crystal, symmetry, case, functional, remark, result, experiment
trigonal Pb6SSe2Te3, "P3m1, no. 156", "In replacing Pb (In_Pb) (site 1 of 6), substituted fraction x = 1/18", HSE06, doubtful: it includes the strain energy of another functional's geometry, energy of substitution 0.7 eV, -
tetragonal CsAuC2, "P4/mmm, no. 123", -, r2SCAN, -, lattice parameter along the a axis 4.786 angstrom; lattice parameter c 5.192 angstrom, -
monoclinic KMnCl3, "P2_1/m, no. 11", "(0 1 0) facet, 7.8 Å thin film", PBEsol, not the ground state, net magnetic moment μ 1.0 Bohr magnetons per atom, -
Zr3Fe2Cu, P4/mmm, -, EAM (force field), -, mean atomic volume 16 Å³/atom, -
Sr2PtZn7, C222, "Au substituting for Zn (site 4 of 5), 1 in 21", HSE06, -, electronic DOS in a window of about ±0.4 eV centered on the Fermi energy 0.391 states/eV per atom, -
hexagonal Hf2GeSb, "P6_3/mmc, no. 194", "neutral Ge monovacancy (V_Ge), 32-site supercell", optB88-vdW, -, electronic DOS in a window of about ±0.4 eV centered on the Fermi energy 0.517 states/eV per atom, -
monoclinic Pt2AgSe4, "P2/m, no. 10", "neutral Ag monovacancy (V_Ag), 28-site supercell", r2SCAN, "doubtful: the moment doesn't fit the electron count, so bands are partly filled on this k-mesh", M_tot per cell 0.750 μ_B; maximum site-projected spin moment 0.180 μ_B, -
FeSi-type RuSi, P213, "Br substituting for Si, 1 in 16", HSE06, doubtful: it includes the strain energy of another functional's geometry, energy of substitution 5.9 eV, -
orthorhombic TaCoRu, "Imma, no. 74", -, PBEsol, -, E_form -0.2 eV/atom, -
tetragonal AgAlSe2, "P-4m2, no. 115", "Pb replacing Ag (Pb_Ag), substituted fraction x = 1/8", PBEsol+D3(BJ), doubtful: it includes the strain energy of another functional's geometry, energy of substitution 1.4 eV, -
monoclinic NiGeP3, "Cc, no. 9", "(0 1 0) facet, 5.3 Å thin film", r2SCAN, -, mean nearest-neighbor separation 2.186 angstrom; distance between the top and bottom atomic planes of the slab 3.756 angstrom; minimum distance between any two atoms 2.099 angstrom, -
monoclinic CdPSe2S, "C2/m, no. 12", -, HSE06+D3, -, average layer-to-layer distance 6.828 angstrom, -
tetragonal Ba3NiO5, "I4/mcm, no. 140", "F replacing O (F_O) (next to 6 Ba), substituted fraction x = 1/20", r2SCAN+rVV10, doubtful: it includes the strain energy of another functional's geometry, energy of substitution -3.7 eV, -
tetragonal AgZn2GaO4, "I-42m, no. 121", "neutral Ga on the Ag site (Ga_Ag), 32-site supercell, all Δμ = 0 relative to the elemental phases", r2SCAN, -, defect formation enthalpy ΔH_f -0.5 eV, -
tetragonal MnCu4S5, "I-4, no. 82", "(1 0 0) facet, 16.2 Å thin film", vdW-DF2, doubtful: it includes the strain energy of another functional's geometry, γ_surf 0.8 J m-2, -
monoclinic CrTe2I, "C2/m, no. 12", "neutral I on the Te site (I_Te) (next to 1 Cr and 2 Te), 24-site supercell", TASK, "doubtful: the moment doesn't fit the electron count, so bands are partly filled on this k-mesh", theoretical widest band gap in the vicinity of the Fermi level 0.247 eV; theoretical E_gap (HOMO-LUMO) 0.000 eV, -
monoclinic Sr2Mg2GaSn, "P2_1/m, no. 11", -, r2SCAN, -, mean atomic volume 29 Å³/atom, -
Cr2InCl6, P-31m, "(11-20) surface, 6.2 Å film", PBEsol, -, VBM depth below vacuum 5.4 eV, -
monoclinic MnCoNi6, "C2/m, no. 12", "neutral interstitial O atom (O_i), 32-site supercell, all Δμ = 0 relative to the elemental phases", PBEsol, -, defect formation enthalpy ΔH_f -0.4 eV, -
orthorhombic MoO3, "Pnna, no. 52", -, HSE06, -, theoretical widest band gap in the vicinity of the Fermi level 3.068 eV; theoretical E_gap (HOMO-LUMO) 3.068 eV, "MoO3 (Pnma): band gap 2.8 eV (powder, diffuse reflectance)"
orthorhombic ordered K0.6Na0.4I, "Immm, no. 71", -, PBEsol, -, polycrystalline transverse sound velocity 1.423 km/s; Debye temperature Θ_D from the average sound velocity 139.4 K, -
monoclinic Ta2NbNi3Al6, "Cm, no. 8", "neutral Nb on the Al site (Nb_Al) (site 3 of 6), 36-site supercell, all Δμ = 0 relative to the elemental phases", PET-MAD-S 1.6 (machine-learned potential), -, defect formation enthalpy ΔH_f -0.2 eV, -
Ti5VN3, Cmmm, "Fe substituting for V, 1 in 4", r2SCAN, -, spin polarization near E_F -1.37 %; maximum site-projected spin moment 2.862 μ_B, -
triclinic Bi2TeSe3Cl8, "P1, no. 1", -, r2SCAN+D3(BJ), -, mean atomic volume 31 Å³/atom, -
rhombohedral Ir2CoZn, "R3m, no. 160", "(11-20) facet, 5.4 Å thin film", r2SCAN, doubtful, electron work function 4.7 eV, -
trigonal Ga2Al2P3Sb, "P3m1, no. 156", "neutral Al on the Sb site (Al_Sb), 32-site supercell, all Δμ = 0 relative to the elemental phases", r2SCAN+D4, doubtful, defect formation enthalpy ΔH_f 1.0 eV, -
orthorhombic TiWCoPt, "Pmmm, no. 47", "Ta replacing Ti (Ta_Ti), substituted fraction x = 1/8", PBEsol, -, energy of substitution 0.3 eV, -
trigonal Ta3W2Mo2P7, "P3m1, no. 156", "Ti replacing W (Ti_W) (site 1 of 2), substituted fraction x = 1/6", PBEsol, -, energy of substitution -1.8 eV, -
orthorhombic Mg3Pd2Au4Zn3, "Imm2, no. 44", -, AM05, doubtful: it includes the strain energy of another functional's geometry, E_form -0.5 eV/atom, -
orthorhombic La2Cu2O5, "Pbam, no. 55", "(1 0 0) facet, 5.4 Å thin film", PBEsol, -, theoretical electronic band gap 0.0 eV, -
hexagonal Sr6SiSn2, "P-62m, no. 189", "(10-10) facet, 14.9 Å thin film", r2SCAN, -, electron work function 2.2 eV, -
cubic Cu3N, -, "W replacing Cu (W_Cu), substituted fraction x = 1/24", r2SCAN, "doubtful: the moment doesn't fit the electron count, so bands are partly filled on this k-mesh", theoretical E_gap (HOMO-LUMO) 0.000 eV, -